Calculations on diamond cubic tin with GGA-PBEsol yield an electronic density of states near the Fermi level (within about 0.2 eV) of 0.068 states/eV per atom, a G_VRH of 22.11 GPa, an E_Hill of 56.49 GPa, an elastic constant C11 of 62.90 GPa, an elastic constant C12 of 32.01 GPa and an elastic constant C44 of 28.13 GPa. In experiments on it, the C11 is 69 GPa (inelastic neutron scattering), the C12 is 29 GPa (diamond) and the C44 is 36.2 GPa (gray tin, 300 K). In experiments on Sn (I41/amd), the Young's modulus is 44.3 GPa (tensile). In experiments on Sn (tetragonal, I41/amd), the shear modulus is 20.38 GPa (polycrystal). With PET-MAD-S 1.6 (machine-learned potential), we obtain for ordered Sn₀.₅Ge₀.₅O₂ (space group Cmmm, orthorhombic) a V/N of 10.7 Å³/atom. With GGA-PBEsol, we obtain for Mo3Ru3Ge2Si (space group P-6) a V/N of 14.3 Å³/atom. Calculations on Hf₂VN₃ (space group P3̄m1, trigonal) (+2.4% biaxial strain in the (11-20) plane) with GGA-PBEsol yield a V/N of 10.7 Å³/atom. Calculations on K₂GeBr₆ (space group P4/mnc, tetragonal) with r²SCAN (remark: doubtful) yield a reciprocal of the direction-averaged inverse hole effective mass of 1.205 m_0. With MACE-MPA-0 (machine-learned potential), we obtain for Pt₂ZnAg (space group P4/mmm, tetragonal) (-1% biaxial strain in the (001) plane) a V/N of 15.6 Å³/atom. Calculations on KSrTiBiO₆ (space group F4̄3m, cubic) (on the lattice of KSrZrBiO6) with GGA-PBE yield a nearest-neighbor distance averaged over all atoms of 2.224 Å and a Ti-site bond length averaged over the 6 nearest neighbours of 2.021 Å. With PET-OMat-S+D3(BJ) (machine-learned potential), we obtain for GaAlAsSb (space group R3m) (+6.75% shear strain between [0001] and [1-100]) a lowest zone-center optical phonon frequency (negative if imaginary) of 45.82 cm⁻¹.